How well do first-principles methods describe NiAu2(NH3)2(CN)4 (C2/c)?

Volume. Calculations give 13.29 Å³/atom with r2SCAN+rVV10. In the lab it is 14.01 Å³/atom (90 K, diffraction).